Calculated properties

Crystal; Symmetry; Case; Method; Result; measured
Hf2Mn; I4/mmm; -; r2SCAN+rVV10; ΔE_f 0.04 eV per atom; -
ordered AlAs0.25Sb0.75; P3m1, No. 156; -; BEEF-vdW; cell volume per atom 28.8 A^3/atom; -
FeCoNiZnN; Pmmm; -; PBEsol+SOC; calculated VBM–CBM gap 0.00 eV; -
Ba2SnO4; Fddd, No. 70; -; HSE06; "calculated direct gap E_g,dir 4.286 eV; directionally averaged hole effective mass (harmonic mean) 1.565 mₑ; Hill-averaged shear modulus G_H 22.43 GPa; polycrystalline Young's modulus (Hill) 60.44 GPa; Poisson's ratio from the Hill-averaged bulk and shear moduli 0.347; longitudinal wave velocity of the polycrystalline aggregate 4.221 km/s"; -
CaMg2P2; P-3m1, No. 164; -; PBEsol; "elastic constant C33 98.98 GPa; elastic constant C44 48.85 GPa; Poisson's ratio from the Hill-averaged bulk and shear moduli 0.208; longitudinal wave velocity of the polycrystalline aggregate 7.058 km/s; transverse elastic wave velocity in the polycrystal 4.284 km/s; θ_D from the mean sound velocity 510.0 K"; -
TiV4W; F-43m, No. 216; -; TM; D(E) averaged from about 0.2 eV below to about 0.2 eV above E_F 1.606 states/eV per atom; -
chalcopyrite ZnSnAs2; I-42d; +1% biaxial strain in the (001) plane; r²SCAN; cell volume per atom 25.5 A^3/atom; unstrained ZnSnAs2 (I-42d): volume = 25.04 Å³/atom (diffraction)
Ba2CuAgC; P4/mmm, No. 123; -; HSE06; calculated VBM–CBM gap 0.00 eV; -